{"compound": "Mg4HgS2Te3", "space_group": "Cm", "system": "on the lattice of Cd4HgS2Te3", "method": "PBEsol", "average electron effective mass [m₀]": 0.17}
{"compound": "Pb₄CdS₃Se₂", "space_group": "R3m", "system": "+1.5% biaxial strain in the (11-20) plane", "method": "PBEsol", "mean atomic volume [Å³/atom]": 26}
{"compound": "corundum-type V₂O₃", "space_group": "R3̄c", "method": "PBEsol+DMFT", "largest long-lived d-shell local moment in the paramagnetic state [Bohr magnetons]": 1.627, "maximum instantaneous local moment of a d shell [Bohr magnetons]": 2.062, "mass enhancement factor": 4.894}
{"compound": "YO₂ (yttrium oxide)", "space_group": "C2/m", "method": "LDA", "remark": "doubtful: it includes the strain energy of another functional's geometry", "formation enthalpy [eV atom⁻¹]": -3.4}
{"compound": "Zr₃CuP (zirconium copper phosphide)", "space_group": "Cmcm", "method": "r2SCAN", "mean atomic volume [Å³/atom]": 20}
{"compound": "Rh-Co-Al compound RhCo₆Al", "space_group": "P6̄m2", "method": "HSE06", "near-Fermi-level density of states (DOS, window half-width ≈ 0.2 eV) [states/eV per atom]": 0.366, "spin polarisation near the Fermi level [%]": -39.58, "largest on-site spin moment [Bohr magnetons]": 1.995}
{"compound": "Pt-Co-Pd-Ni compound PtCo₂PdNi₄", "space_group": "P4̄m2", "method": "PBEsol", "remark": "doubtful", "magnetocrystalline anisotropy energy E_MCA (positive favors an easy axis) [meV/atom]": 0.039, "volumetric magnetocrystalline anisotropy Kmc (positive for easy axis, negative for easy plane) [MJ/m³]": 0.538}
{"compound": "YWO₄ (yttrium tungsten oxide)", "space_group": "Cmmm", "method": "LDA", "remark": "doubtful: it includes the strain energy of another functional's geometry", "formation enthalpy [eV atom⁻¹]": -3.0}
{"compound": "MnSb₂O₆", "space_group": "P3̄1m", "method": "N12", "magnetic moment per atom [μB/atom]": 0.6, "experimental value": "saturation moment per atom = 0.5444 μB (powder, in a saturating field, 2.4 K, pulsed-field magnetisation up to 25 T)"}
{"compound": "Ba₄Zr₃S₁₀ (barium zirconium sulfide)", "space_group": "I4/mmm", "system": "-3% uniaxial strain along [110]", "method": "HSE06", "mean atomic volume [Å³/atom]": 26}
{"compound": "Ti-Pd-Pb compound TiPdPb", "space_group": "F4̄3m", "method": "SOGGA11-X", "calculated energy band gap [eV]": 1.8}
{"compound": "Ca₂ZrSnS₆ (calcium zirconium tin sulfide)", "space_group": "P2₁/c", "system": "+0.8% biaxial strain in the (001) plane", "method": "PET-OMat-S (machine-learned potential)", "mean atomic volume [Å³/atom]": 23}
{"compound": "Mn-Pt compound MnPt₅", "space_group": "Cmmm", "method": "PBEsol+DMFT", "largest long-lived d-shell local moment in the paramagnetic state [Bohr magnetons]": 3.905, "maximum instantaneous local moment of a d shell [Bohr magnetons]": 4.016}
{"compound": "Pb₂Hf₂ZrO₈ (lead hafnium zirconium oxide)", "space_group": "C2/m", "system": "at 15 GPa", "method": "r2SCAN", "mean atomic volume [Å³/atom]": 14}
{"compound": "Co-Pt compound Co₂Pt₇", "space_group": "P3̄1m", "method": "LDA (VWN)", "near-Fermi-level density of states (DOS, window half-width ≈ 0.2 eV) [states/eV per atom]": 1.235, "spin polarisation near the Fermi level [%]": -35.66, "largest on-site spin moment [Bohr magnetons]": 2.001}
{"compound": "ZrTiVN₃ (zirconium titanium vanadium nitride)", "space_group": "P3m1", "system": "+2.4% biaxial strain in the (0001) plane, other dimensions held", "method": "PET-OMat-S (machine-learned potential)", "E_strained − E_unstrained [meV/atom]": 17.62, "average in-plane normal stress (+ tensile, − compressive) [GPa]": 10.98}